Computed values

formula & space group & case & method & remark & result & experimental value \\
\hline
ZrS & P4/nmm & (110) surface, 5.1 Å film & PBE & - & calculated band gap E_g 0.00 eV & bulk ZrS (NaCl type, Fm-3m): band gap 0 eV (a metal, no gap) \\
In2Ga2PSb2As & P1 & - & revPBE+D3(BJ) & doubtful: it includes the strain energy of another functional's geometry & excess enthalpy over a mechanical mixture of C2 In2Ga2PAs3 and C2 In2Ga2PSb3 2.674 meV/atom & - \\
bcc Fe & Im-3m & neutral Fe vacancy, 32-atom cell, from the pure elements & r²SCAN & - & formation enthalpy 1.98 eV & Fe (Im-3m): vacancy formation energy 1.6 eV \\
B2 cobalt monoaluminide & - & (110) face, 10.0 Å thick film & EAM (force field) & - & surface energy 1.33 J/m^2 & - \\
CoNiRu & P3m1, no. 156 & (11-20) face, 6.4 Å thick film & vdW-DF-cx & doubtful: it includes the strain energy of another functional's geometry & surface energy 3.18 J/m^2 & - \\
Au4Zn3Cd & R-3m & - & PBE & doubtful: it includes the strain energy of another functional's geometry & formation energy from the elements -0.09 eV per atom & - \\
Bi4Br3ClO4 & I4mm, no. 107 & - & PBE+D3(BJ) & - & orientationally averaged electronic relative permittivity ε_r,∞ 6.580; n_∞ (orientational average) 2.565; linear birefringence (e-ray index minus o-ray index) -0.357 & - \\
sodium yttrium tetrafluoride (NaYF4) & R-3m, no. 166 & - & vdW-DF & - & atomic volume 14.9 Å³ per atom & - \\
AlBN2 & - & (11-20) film, about 9 Å thick ({110} on the underlying cubic axes), with P for the outermost N & HSE06@PBE & - & ionization potential (IP) 6.14 eV & - \\
aluminium antimonide (AlSb) & - & (110) face, 13.2 Å thick film & PW91 & - & ionization potential (IP) 4.72 eV & ionisation energy 5.22 eV ((110) face) \\
CdMg2S4Zn & P3m1, no. 156 & (11-20) face, 8.1 Å thick film & PBE & - & electron affinity 3.69 eV & - \\
Cr2Br5Cl & - & sheet & PBE & doubtful & ionization potential (IP) 6.23 eV & - \\
gold (Au) & - & (111) face, 7.2 Å thick film & WC & - & electronic density of states near the Fermi level (within about 0.2 eV) 0.331 states/eV per atom & - \\
BaCa & Pm-3m & (110) surface, 9.8 Å film & WC & - & workfunction 1.14 eV & - \\
MoTe4W & Cm, no. 8 & nanosheet, 1-layer slab & revPBE & - & electron affinity 3.49 eV & - \\
Tl2WCl6 & Fm-3m & - & PBEsol & - & electronic density of states near the Fermi level (within about 0.2 eV) 1.173 states/eV per atom & - \\